Computed values

Rb2NaLiZn2Se4 (space group C222) was studied in HSE06, where its volume per atom equals 26.1 Å³/atom.
Cs2KIrH6 (space group Fm-3m, No. 225) was studied in r2SCAN+rVV10, where its volume per atom equals 16.8 Å³/atom.
Within SevenNet-0+D3(BJ) (machine-learned potential), CaZnOSe (space group P63mc, No. 186) is found to have a volume per atom of 18.5 Å³/atom.
Within EAM (force field), CoPd3Ni8 (space group C2/m, No. 12) is found to have a volume per atom of 12.0 Å³/atom.
Experiment gives MgSiP2 (I-42d) at ambient pressure a volume of 20.65 Å³/atom (diffraction). chalcopyrite MgSiP2 (space group I-42d, No. 122) (at a pressure of 0.5 GPa) was studied in BEEF-vdW, where its volume per atom equals 21.0 Å³/atom.
Within PBEsol, Hf2NbZn (space group P4/mmm) is found to have a volume per atom of 18.4 Å³/atom.
Within TM, BaPdCuGa (space group R3m, No. 160) (under biaxial strain of -1.5% in the (0001) plane) is found to have a volume per atom of 22.3 Å³/atom.
Within PBEsol, Hf6ZnAg5 (space group Cmm2) is found to have a volume per atom of 18.7 Å³/atom.
Within LDA, Cd3Ga3Bi3SeS2 (space group Cm) is found to have a volume per atom of 27.9 Å³/atom.
V4GaSnC2 (space group P-6m2) was studied in HSE06, where its volume per atom equals 12.3 Å³/atom.
Within PBEsol, CaMg2Hg2 (space group I4/mmm, No. 139) is found to have a volume per atom of 24.3 Å³/atom.
GaAg3 (space group P-6m2, No. 187) was studied in MS-PBEl, where its volume per atom equals 16.9 Å³/atom.
InGa3P4 (space group Pm, No. 6) (at a pressure of 1.5 GPa) was studied in GFN1-xTB (tight binding), where its volume per atom equals 22.7 Å³/atom.
Within PBEsol, Hg2Cd3S3Te2 (space group R3m, No. 160) is found to have a volume per atom of 28.5 Å³/atom.
Within LDA, MoRhNi (space group P63/mmc, No. 194) (remark: doubtful) is found to have a volume per atom of 12.9 Å³/atom.
Ni4InSn7 (space group P-43m) was studied in MACE-MPA-0 (machine-learned potential), where its volume per atom equals 20.7 Å³/atom.
Experiment gives TiCu (P4/mmm) a volume of 14.08 Å³/atom (diffraction). Within PET-OMat-S (machine-learned potential), TiCu (space group Pmma, No. 51) (remark: doubtful: it relaxed to a cell whose proportions differ from the given one's by over 8%) is found to have a volume per atom of 14.3 Å³/atom.
Within PBEsol, NaY2AgSe4 (space group P2/m, No. 10) (at a pressure of 1 GPa) is found to have a volume per atom of 23.4 Å³/atom.
RbIn2TlSe4 (space group P-6m2, No. 187) (under biaxial strain of -1% in the (10-10) plane) was studied in SevenNet-0 (machine-learned potential), where its volume per atom equals 28.9 Å³/atom.
In experiments on CoGa (Pm-3m), the volume is 11.92 Å³/atom (diffraction). B2 CoGa (space group Pm-3m) was studied in TM, where its volume per atom equals 11.5 Å³/atom.
BaSrIn2Al2 (space group P4mm, No. 99) was studied in PBEsol, where its volume per atom equals 29.1 Å³/atom.
Measurements on unstrained Ni2SiO4 (Fd-3m) find a volume of 9.30 Å³/atom (293 K, diffraction). Within r2SCAN, Ni2SiO4 spinel (under biaxial strain of -1.5% in the (111) plane) is found to have a volume per atom of 9.1 Å³/atom.
Within PET-MAD-S 1.6 (machine-learned potential), Hg4MgS5 (space group R3m, No. 160) is found to have a volume per atom of 25.4 Å³/atom.
Within r2SCAN, Ba3SrAg4Se6 (space group Cm, No. 8) (under biaxial strain of -1% in the (100) plane) is found to have a volume per atom of 27.6 Å³/atom.
As measured, Mo2B (I4/mcm) has a volume of 12.15 Å³/atom (diffraction). Within r2SCAN, Mo2B (space group P-31m) is found to have a volume per atom of 13.1 Å³/atom.
Within r2SCAN, La2Ni4AsPN2 (space group Amm2, No. 38) is found to have a volume per atom of 14.1 Å³/atom.
Cs2FeCdC6N6 (space group Fm-3m, No. 225) (at a pressure of 4 GPa) was studied in PBEsol, where its volume per atom equals 17.8 Å³/atom.
Within LDA, TaMoCoPt (space group Pmmm) is found to have a volume per atom of 14.0 Å³/atom.
Sc4C2SbP (space group P-6m2, No. 187) was studied in r2SCAN+rVV10, where its volume per atom equals 16.8 Å³/atom.
Within r2SCAN, Ni3Zn2Al (space group Cmmm) is found to have a volume per atom of 11.6 Å³/atom.
SrAgGaGe2 (space group I-4m2, No. 119) was studied in r2SCAN, where its volume per atom equals 21.7 Å³/atom.
When KAuSe2 (P4/mbm) is measured, the volume is 27.16 Å³/atom (diffraction). KAuSe2 (space group P4/mbm, No. 127) was studied in HISS, where its volume per atom equals 28.2 Å³/atom.